First-principles data

Within r2SCAN+rVV10, zinc-blende ZnPo is found to have a volume of 31.1 Å³/atom. As measured, it has a volume of 31.39 Å³/atom (diffraction).